Calculations on D022 titanium trialuminide (space group I4/mmm) (at 1.5 GPa) with PET-OMAD-S (machine-learned potential) yield an average volume per atom of 15.4 Å³/atom.

Calculations on ZrPtGe (space group F-43m) (-3% uniaxial strain along [110], other dimensions held) with PBEsol yield an average nearest-neighbor distance ⟨d_NN⟩ of 2.613 Å, a smallest first-neighbour distance of germanium of 2.610 Å and a maximum distance from Ge to its first-shell neighbors of 2.649 Å.

Calculations on OsSe2 (space group Pnnm) with PBE0 yield a theoretical lowest direct band-gap energy E_dir of 1.827 eV.

Calculations on WNbMo2 (space group P2/m) with PBEsol yield an electrical resistivity at 300 K of 4.3 μΩ-cm.

Calculations on CuAu-ordered GaAlN2 with PBEsol yield a G_Hill of 111.2 GPa, a polycrystalline Young's modulus (Hill) of 280.6 GPa, a stiffness matrix element C11 of 383.3 GPa, a stiffness matrix element C12 of 53.25 GPa and a stiffness matrix element C13 of 153.9 GPa.

Calculations on cubic BAs (space group F-43m) (+2.4% biaxial strain in the (001) plane) with GW (G₀W₀@PBE) yield a theoretical band-gap energy of 1.27 eV. Measurements on unstrained BAs (cubic (zinc blende), F-43m) find a band gap of 1.82 eV (single crystal, 300 K, UV-visible absorption).

With r2SCAN, we obtain for rock-salt LaS (space group Fm-3m) an electron-phonon coupling constant λ of 0.421 and a mean free path l_e of conduction electrons at 300 K of 6.528 nm.

With PBEsol, we obtain for AuCu3-type LuPt3 a compression modulus of 211 GPa.

Calculations on zinc-blende CdTe (space group F-43m) (+1% biaxial strain in the (001) plane) with LAK yield a theoretical band-gap energy of 1.04 eV. When unstrained CdTe (F-43m) is measured, the band gap is 1.44 eV (298 K).

Calculations on Li3Sb (space group Fm-3m) (+1.6% biaxial strain in the (001) plane) with PBEsol+D3(BJ) yield an average volume per atom of 16.3 Å³/atom. Experimentally, unstrained Li3Sb (Fm-3m) has a volume of 17.64 Å³/atom (diffraction).

With PBE, we obtain for L12 scandium trialuminide (remark: without LO-TO splitting) a highest Γ-point phonon frequency of 329 1/cm.

With PET-OMAD-S (machine-learned potential), we obtain for 2H-aluminum nitride (uniaxial strain ε = +2% along [11-20]) an average volume per atom of 10.6 Å³/atom. Experimentally, unstrained AlN (P63mc) has a volume of 10.43 Å³/atom (diffraction).

Calculations on antifluorite Mg2Sn (space group Fm-3m) (+2% biaxial strain in the (001) plane) with PBEsol yield a theoretical band-gap energy of 0.00 eV. As measured, unstrained Mg2Sn (Fm-3m) has a band gap of 0.33 eV (0 K, indirect).

With PBEsol+SOC, we obtain for TiVGe2 (space group P4/mmm) a density of states within about 0.2 eV of the Fermi energy of 0.843 states/eV per atom and an average electron speed at the Fermi level of 2.446 10⁵ m/s.

With PBEsol, we obtain for Pt2Si3 (space group P-3m1) a formation energy from the elements of -0.40 eV atom⁻¹.

Calculations on SnSiO4 (space group I41/amd) with RPBE yield a conduction-band effective mass of 0.31 m_0.

With PBEsol, we obtain for KI (space group Fm-3m) (at 2 GPa) (remark: without LO-TO splitting) a highest Γ-point phonon frequency of 130 1/cm. In the lab, KI (Fm-3m) shows a highest zone-centre phonon of 101 cm⁻¹ (film, far-infrared transmission).

With PBE0, we obtain for Al4Sb3As (space group P-43m) a theoretical band-gap energy of 2.11 eV.

With PET-OMAD-S (machine-learned potential), we obtain for rock-salt zirconium monocarbide (space group Fm-3m) (at 16 GPa) a compression modulus of 279 GPa. As measured, ZrC (Fm-3m) at ambient pressure has a bulk modulus of 209 GPa (ultrasonic).

With rev-vdW-DF2, we obtain for B2AsSb (space group P-4m2) an average volume per atom of 16.0 Å³/atom.

Calculations on LuAuSn (space group P63mc) with PBEsol yield a crystallographic density D_x of 12.31 g/cc, an average nearest-neighbor distance ⟨d_NN⟩ of 2.813 Å, a unit-cell parameter a of 4.597 Å, a lattice parameter c of 7.232 Å and an average nearest-neighbor distance at the 14-coordinate Lu site of 3.287 Å.

Calculations on SnSi3 (space group Fmm2) (+1% biaxial strain in the (001) plane, other dimensions held) with revTPSS (remark: doubtful: the gap is so narrow that the bands may be crossed or inverted) yield a theoretical lowest direct band-gap energy E_dir of 0.318 eV.

With PBEsol, we obtain for AlB2-type YB2 (space group P6/mmm) (-1.2% biaxial strain in the (0001) plane) an ab-plane ρ × λ of 9.590 10⁻¹⁶ Ω m², a ρλ product along [001] of 13.85 10⁻¹⁶ Ω m², a strain-induced change in total energy of 4.411 meV per atom and a mean in-plane stress (negative in compression) of -4.859 GPa.

Calculations on CdZnO2 (space group R3m) with PET-OMAD-S (machine-learned potential) (remark: without LO-TO splitting) yield a highest Γ-point phonon frequency of 538 1/cm.

With PBE, we obtain for gray tin (tin) ((111) plane strained biaxially by +2.4%) a density of states within about 0.2 eV of the Fermi energy of 0.106 states/eV per atom, a strain-induced change in total energy of 8.230 meV per atom and a mean in-plane stress (negative in compression) of 1.684 GPa.

With WC, we obtain for PdSiGe (space group I-4m2) (in the unit cell of PdPtGe) a density of states within about 0.2 eV of the Fermi energy of 0.391 states/eV per atom and an average electron speed at the Fermi level of 6.311 10⁵ m/s.

Calculations on B2 AlIr (space group Pm-3m) with LAK (remark: doubtful) yield a density of states within about 0.2 eV of the Fermi energy of 0.200 states/eV per atom and an average electron speed at the Fermi level of 3.619 10⁵ m/s.

With PET-OMAD-S (machine-learned potential), we obtain for AlB2-type vanadium diboride (space group P6/mmm) (remark: without LO-TO splitting) a highest Γ-point phonon frequency of 932 1/cm.

Calculations on Al2InN3 (space group P-3m1) with PBEsol yield a crystallographic density D_x of 6.011 g/cc, an average nearest-neighbor distance ⟨d_NN⟩ of 2.096 Å, a unit-cell parameter a of 3.003 Å, a lattice parameter c of 7.454 Å and an average nearest-neighbor distance at the 6-coordinate Al site of 2.071 Å.

With TPSS, we obtain for AlScIn2N4 (space group I-4m2) a conduction-band effective mass of 0.15 m_0.

Calculations on Zn2STe (space group P3m1) ((0001) plane strained biaxially by +2%) with PBEsol yield a unit-cell parameter a of 4.117 Å, a lattice parameter c of 6.569 Å, a crystallographic density D_x of 5.003 g/cc, an average nearest-neighbor distance ⟨d_NN⟩ of 2.417 Å, a smallest first-neighbour distance of tellurium of 2.582 Å and a maximum distance from Te to its first-shell neighbors of 2.633 Å.

Calculations on Tl2NaRhF6 (space group Fm-3m) with HSE06 yield a theoretical band-gap energy of 3.98 eV.